Task: estimate the DFT (PBE) result for In5N3As2 [I-4m2].
Answer: density of states within about 0.2 eV of the Fermi level 0.157 states/eV per atom

Task: estimate the WC result for Bi2TlIn [P3m1, trigonal] (at 6 GPa).
Answer: calculated band gap 0.0 eV

Q: What does DFT (PBE) give for GaInP2 [P3m1, trigonal]?
A: The volume is 24 Å³ per atom.

Q: What does MS2 give for NaCl?
A: The volume is 22 Å³ per atom.
In the lab, NaCl (Fm-3m) shows a volume of 22.43 Å³/atom (diffraction).